DFT results

Formula	Space group	System	experiment	Method	Remark	Result
BaSrRu₂O₆	#44	-	-	GGA-PBE	-	net magnetization 0.34 μ_B/atom
Sc₂Ga₂As₃N	#139	-	-	GGA-PBEsol	-	bulk modulus B 98 GPa
yttrium orthoaluminate (YAlO₃)	#167	-	-	GGA-PBE	-	mh* (harmonic average over directions) 0.946 m₀
TiSi2GeO8	P-1	at 8 GPa	-	GW (G₀W₀@PBEsol)	-	calculated minimum direct band gap 4.009 eV
Ta2NbC3	P-6m2	-1% uniaxial strain along [0001]	-	r²SCAN	-	crystallographic density Dx 10.40 g/cc; mean strain normal to the load axis 0.237 %
Ti₂VSnSe₈	#164	under biaxial strain of -1.2% in the (0001) plane	-	PBE+D3(BJ)	-	electronic DOS in a window of about ±0.4 eV centered on the Fermi energy 0.411 states/eV per atom; spin polarization P close to the Fermi level 30.02 %; maximum atom-resolved spin moment 1.184 μ_B; elastic strain energy 2.634 meV atom⁻¹; average in-plane stress (tensile positive) -1.628 GPa
TaW₂Si₆	#12	-	-	TPSS	-	electronic DOS in a window of about ±0.2 eV centered on the Fermi energy 0.240 states/eV per atom
As₂AlB₃N₆	#156	8 GPa	-	PBE+D3(BJ)	-	change in cell volume -12.03 %
cubic niobium nitride	-	-	bulk modulus 319 GPa (on a polycrystal)	GGA-PBE	-	bulk modulus B 313 GPa
ordered Ta₀.₅Nb₀.₅P	#156	-	-	GGA-PBEsol	doubtful	electronic DOS in a window of about ±0.2 eV centered on the Fermi energy 0.415 states/eV per atom
cadmium metastannate (CdSnO₃)	#12	(001) plane strained biaxially by -3%, remaining dimensions unchanged	-	GGA-PBE	-	elastic strain energy 20.42 meV atom⁻¹; average in-plane stress (tensile positive) -7.763 GPa
NaFeO2	R-3m	-	NaFeO2 (Pna21): volume 13.60 Å³/atom (diffraction)	CHGNet 0.3.0 (machine-learned potential)	-	V/N 11.0 Å^3/atom
Ni₂AuIn₃	#66	5 GPa	-	GGA-PBEsol	-	length of lattice vector a 5.220 Å; b-axis lattice constant 9.315 Å; cell length c 8.802 Å; crystallographic density Dx 10.22 g/cc; average nearest-neighbor distance ⟨dNN⟩ 2.619 Å; min. Au–1NN distance 2.610 Å
brownmillerite-type Sr₂Fe₂O₅	#46	ferromagnetic (100) sheets with alternating magnetization	-	GGA-PBEsol	-	net magnetization 0.11 μ_B/atom
HfZr3Se8	P-3m1	+1.6% biaxial strain in the (0001) plane, other dimensions held	-	PET-OMat-S+D3(BJ) (machine-learned potential)	-	elastic strain energy 5.352 meV atom⁻¹; average in-plane stress (tensile positive) 2.107 GPa
V₃Pt	#223	-	-	LDA	-	formation enthalpy -0.44 eV per atom
ZrOS	I-4m2	-	-	RPBE	doubtful: it includes the strain energy of another functional's geometry	formation enthalpy -1.83 eV per atom
SnSe	-	sheet, +0.75% biaxial strain in its plane	-	WC	-	IP 4.42 eV
Ag₂TaNbO₆	#146	-	-	SevenNet-0 (machine-learned potential)	-	wavenumber of the lowest-lying optical phonon at the Brillouin zone centre (negative if imaginary) 49.22 cm-1
Ni2Mn2O7	Fd-3m	-	-	PBE+U	-	length of lattice vector a 9.501 Å
Pb2CaWO6	Fm-3m	-	-	GGA-PBEsol	-	crystallographic density Dx 8.615 g/cc; average nearest-neighbor distance ⟨dNN⟩ 2.150 Å; length of lattice vector a 8.273 Å; average distance from the Pb site to its 12 nearest neighbors 2.929 Å
PdNi	#12	-	-	GGA-PBEsol	-	V/N 12.6 Å^3/atom
Mg₃S₂Se	#164	-	-	HSE06@PBE	-	calculated energy gap 3.04 eV
4H-silicon carbide	-	-	SiC (R3m): volume 10.36 Å³/atom (diffraction)	optB88-vdW	-	V/N 10.5 Å^3/atom
SnSrTi2O6	Fm-3m	-	-	GGA-PBE	-	calculated minimum direct band gap 1.574 eV
NbMoO₄	#12	-	-	GGA-PBEsol	-	formation enthalpy -2.26 eV per atom
ordered Al₀.₅In₀.₅N	#8	under biaxial strain of +1.5% in the (001) plane	-	LDA	-	mh* (harmonic average over directions) 0.387 m₀
CuAlI₄	#10	1.5 GPa	-	r2SCAN+D3(BJ)	-	V/N 29.1 Å^3/atom
Ba₂YNi₃O₇	#47	-	-	PBE+U	-	V/N 13.6 Å^3/atom
Ta3Nb5P8	P3m1	-	-	r²SCAN	-	formation enthalpy -1.06 eV per atom
In2NSb	R3m	+1.5% uniaxial strain along [11-20], other dimensions held	-	GGA-PBEsol	-	electronic DOS in a window of about ±0.2 eV centered on the Fermi energy 0.349 states/eV per atom; elastic strain energy 0.999 meV atom⁻¹; tension-positive uniaxial stress 1.101 GPa
CdSnO2	Pm	-	-	r2SCAN+D3(BJ)	-	calculated minimum direct band gap 1.212 eV